Computed values

Calculations on the point defect Ti<sub>Ta</sub> (site 2 of 2) in NaLiTa<sub>2</sub>O<sub>6</sub> (space group R3) (on 1 of 8 sublattice sites) with r²SCAN yield a maximum atom-resolved spin moment of 0.138 Bohr magnetons.
With GGA-PBEsol, we obtain for the point defect N<sub>O</sub> (6-fold site) in Ba<sub>3</sub>SrNb<sub>2</sub>O<sub>9</sub> (space group P-3m1) (on 1 of 18 sublattice sites) (remark: doubtful) a maximum atom-resolved spin moment of 0.599 Bohr magnetons.
With GGA-PBEsol, we obtain for the point defect N<sub>O</sub> in alpha-quartz GeO<sub>2</sub> (doped with 16.7% nitrogen) (remark: doubtful) a maximum atom-resolved spin moment of 0.310 Bohr magnetons.
Calculations on a (100)-oriented Tl<sub>2</sub>FeGeTe<sub>4</sub> surface (space group I-42m) (8.2-Å-thick slab) with GGA-PBEsol yield a maximum atom-resolved spin moment of 3.128 Bohr magnetons.
Calculations on the point defect F<sub>O</sub> (site 5 of 5) in Al<sub>2</sub>GeSiO<sub>7</sub> (space group Cm) (doped with 14.3% fluorine) with BLYP (remark: doubtful: differences from other cells or methods may come from unequal k-meshes, smearings or other settings) yield a maximum atom-resolved spin moment of 0.117 Bohr magnetons.
With GGA-PBE, we obtain for In<sub>2</sub>Mn<sub>2</sub>O<sub>7</sub> (space group Fd-3m) a maximum atom-resolved spin moment of 2.493 Bohr magnetons.
Calculations on MnTiO<sub>3</sub>-I with vdW-DF yield a maximum atom-resolved spin moment of 4.313 Bohr magnetons. Experiment gives it an ordered moment of 4.55 μB (I, for Mn, neutron diffraction).
With HSE, we obtain for MoTa<sub>2</sub>VO<sub>8</sub> (space group Cm) a maximum atom-resolved spin moment of 1.704 Bohr magnetons.
Calculations on a nanosheet of tolbachite (CuCl<sub>2</sub>) (space group C2/m) (1L) with PBE+D3(BJ) yield a maximum atom-resolved spin moment of 0.511 Bohr magnetons.
Calculations on the (111) surface of awaruite (Ni<sub>3</sub>Fe) (8.2-Å-thick slab) with DFT-LDA yield a maximum atom-resolved spin moment of 2.854 Bohr magnetons.
Calculations on a (100)-oriented O'3-NaNiO<sub>2</sub> surface (space group C2/m) (5.0-Å-thick slab) with r²SCAN (remark: doubtful: the cells may differ in a second way, such as a distortion that only some of them made, so their differences needn't come from the stated change) yield a maximum atom-resolved spin moment of 0.631 Bohr magnetons.
With r²SCAN, we obtain for the point defect Ga<sub>Te</sub><sup>0</sup> in a sheet of GaTe (cell size N<sub>atoms</sub> = 36) a maximum atom-resolved spin moment of 0.118 Bohr magnetons.
With GGA-PBE, we obtain for a (11-20)-oriented InTiAs<sub>2</sub> surface (space group P3m1) (6.3-Å-thick slab) a maximum atom-resolved spin moment of 0.408 Bohr magnetons.
Calculations on Ga substituting for Si (site 1 of 2) in HfZrSi2O8 (space group I-4) (1 in 4) with GGA-PBE yield a maximum atom-resolved spin moment of 0.095 Bohr magnetons.
With GGA-PBEsol, we obtain for the point defect Cu<sub>Pb</sub> in a sheet of PbSn<sub>3</sub>O<sub>4</sub> (on 1 of 4 sublattice sites) a maximum atom-resolved spin moment of 0.539 Bohr magnetons.
Calculations on a sheet of CrSBr (space group Pmmn) (1 layer) with DFT-LDA yield a maximum atom-resolved spin moment of 3.203 Bohr magnetons.
With rSCAN, we obtain for the point defect In<sub>Mo</sub> in a sheet of WMoS<sub>4</sub> (biaxial strain ε<sub>∥</sub> = +1%, In doping level 25%) a maximum atom-resolved spin moment of 0.342 Bohr magnetons.
With BLYP, we obtain for rutile NiF2 (space group P42/mnm) (remark: not the ground state) a maximum atom-resolved spin moment of 1.711 Bohr magnetons. When it is measured, the ordered moment is 1.96 μB (rutile with small orthorhombic distortion below TN, single crystal, for Ni, 10 K, high-energy nonresonant magnetic x-ray diffraction).
With TPSS, we obtain for Hf2TiVO8 (space group Pm) a maximum atom-resolved spin moment of 0.942 Bohr magnetons.
With GGA-PBEsol, we obtain for corundum V2O3 (space group R-3c) a maximum atom-resolved spin moment of 0.821 Bohr magnetons. When V2O3 (R-3c) is measured, the ordered moment is 1.2 μB (for V).
With vdW-DF2, we obtain for MgNiO<sub>2</sub> (space group C2/m) a maximum atom-resolved spin moment of 1.607 Bohr magnetons.
Calculations on the point defect Cu<sub>Ni</sub> (site 1 of 3) in FeNi<sub>5</sub>O<sub>6</sub> (space group C2/m) (on 1 of 10 sublattice sites) with GGA-PBE (remark: not the ground state) yield a maximum atom-resolved spin moment of 3.601 Bohr magnetons.
Calculations on a sheet of NdOI (space group P4/nmm) (1 layer) with PBE+D3(BJ) yield a maximum atom-resolved spin moment of 2.872 Bohr magnetons.
With GGA-PBEsol, we obtain for a (110) film of BeFeNiSi (about 8 Å thick, with Zn for the outermost Be) (remark: doubtful) a maximum atom-resolved spin moment of 0.823 Bohr magnetons.
With mBJ, we obtain for the point defect Sb<sub>Pb</sub> in PbSi<sub>2</sub>N<sub>4</sub> (space group I-42d) (on 1 of 4 sublattice sites) a maximum atom-resolved spin moment of 0.154 Bohr magnetons.
Calculations on NiCO<sub>3</sub> (space group R-3c) with GGA-PBEsol (remark: not the ground state) yield a maximum atom-resolved spin moment of 1.590 Bohr magnetons. In experiments on it, the ordered moment is 1.9 μB (for Ni, at 4.5 K, by neutron diffraction, on a powder).
With GGA-PBE, we obtain for MnS (space group I-4m2) (with +2% equibiaxial strain applied parallel to (001)) a maximum atom-resolved spin moment of 4.047 Bohr magnetons. In experiments on unstrained MnS (α, Fm-3m), the ordered moment is 5 μB (for Mn, low temperature, neutron diffraction).
Calculations on olivine-type LiMnAsO<sub>4</sub> with PBE+U (remark: not the ground state) yield a maximum atom-resolved spin moment of 4.702 Bohr magnetons.
Calculations on a nanosheet of CrSiTeS<sub>2</sub> with WC (remark: not the ground state) yield a maximum atom-resolved spin moment of 2.788 Bohr magnetons.
With GGA-PBE, we obtain for Li<sub>2</sub>FeCl<sub>4</sub> (space group Cmmm) a maximum atom-resolved spin moment of 3.567 Bohr magnetons.
Calculations on Ba<sub>3</sub>SnRu<sub>2</sub>O<sub>9</sub> (space group P-3m1) with GGA-PBEsol (remark: doubtful) yield a maximum atom-resolved spin moment of 1.293 Bohr magnetons.
With DFT-LDA, we obtain for perovskite KNiF<sub>3</sub> a maximum atom-resolved spin moment of 1.725 Bohr magnetons. When KNiF3 (Pm-3m) is measured, the ordered moment is 2.2 μB (cubic, for Ni, 4.2 K).